DFT results

At the rev-vdW-DF2 level, W3Se2Te4 (space group P3m1, #156) (uniaxially strained by +0.8% along [1-100]) shows an atomic volume of 25 Å³/atom.
At the DFT-LDA level, BaPt2P (space group I41/amd, #141) ((110) plane strained biaxially by +4.5%) shows an atomic volume of 26 Å³/atom.
According to MACE-MPA-0 (machine-learned potential), Nb2CoCu (space group I4/mmm, #139) (uniaxially strained by -1.5% along [110]) has an atomic volume of 15 Å³/atom.
According to MACE-MPA-0 (machine-learned potential), Ni12AlAgCu2 (space group P-1, #2) ((010) plane strained biaxially by +1.5%) has an atomic volume of 12 Å³/atom.
At the GGA-PBEsol level, chalcopyrite CuAlSe2 (space group I-42d, #122) ((100) plane strained biaxially by +1.5%) shows an atomic volume of 22 Å³/atom. Experimentally, unstrained CuAlSe2 (I-42d) has a volume of 21.54 Å³/atom (diffraction).
According to HSE03, Zr2OsSi2 (space group C2/m, #12) has an atomic volume of 17 Å³/atom.
According to PET-OMAD-S (machine-learned potential), In4SnSb2Se (space group Aem2, #39) has an atomic volume of 34 Å³/atom.
According to r²SCAN-L, α-MoB2 (space group P6/mmm) (-1.5% biaxial strain in the (11-20) plane) has an atomic volume of 9 Å³/atom. When unstrained MoB2 (P6/mmm) is measured, the volume is 8.27 Å³/atom (diffraction).
At the GGA-PBEsol level, hexagonal MoSi2 ((10-10) plane strained biaxially by +1.6%) shows an atomic volume of 14 Å³/atom. Experiment gives unstrained MoSi2 (I4/mmm) a volume of 13.42 Å³/atom (diffraction).
At the r²SCAN level, La2Pd3CuGa4 (space group P-4m2, #115) (uniaxially strained by -0.8% along [100]) shows an atomic volume of 19 Å³/atom.
At the SevenNet-l3i5 (machine-learned potential) level, antiperovskite Ca3SnO ((110) plane strained biaxially by -1.5%) shows an atomic volume of 22 Å³/atom. When unstrained Ca3SnO (Pm-3m) is measured, the volume is 22.59 Å³/atom (diffraction).
According to GGA-PBEsol, NbRuCoIr (space group F-43m, #216) has an atomic volume of 14 Å³/atom.
According to GGA-PBEsol, HfZrCo2Pt2Zn2 (space group P-4m2, #115) has an atomic volume of 15 Å³/atom.
According to PET-OMat-S (machine-learned potential), Co2Ag (space group I4/mmm, #139) has an atomic volume of 13 Å³/atom.
According to r²SCAN, CsNaBr2 (space group P4/nmm, #129) has an atomic volume of 38 Å³/atom.
According to r²SCAN, Au2AgCu2Zn2 (space group C2/m, #12) has an atomic volume of 15 Å³/atom.
At the r²SCAN level, Ca2Sr2SiGe (space group P-4m2, #115) (pressure: 1.5 GPa) shows an atomic volume of 33 Å³/atom.
According to r²SCAN, Nb8Cu (space group I4/mmm, #139) has an atomic volume of 17 Å³/atom.
At the DFT-LDA level, Os4IrCoSi2 (space group P-4m2) shows an atomic volume of 13 Å³/atom.
According to rMS-RPBEl, AlGa4NP4 (space group R3m, #160) ((0001) plane strained biaxially by -3%) has an atomic volume of 18 Å³/atom.
According to WC, BaAg2SiTe3Se (space group Cmm2, #35) has an atomic volume of 29 Å³/atom.
According to rev-vdW-DF2, In2ZrI6 (space group P-31m, #162) (pressure: 3 GPa) has an atomic volume of 36 Å³/atom.
According to rev-vdW-DF2, Ge2ZnO2Cl2 (space group C2/m, #12) has an atomic volume of 18 Å³/atom.
According to PET-OMat-S (machine-learned potential), Au4Ga (space group I-42m, #121) has an atomic volume of 19 Å³/atom.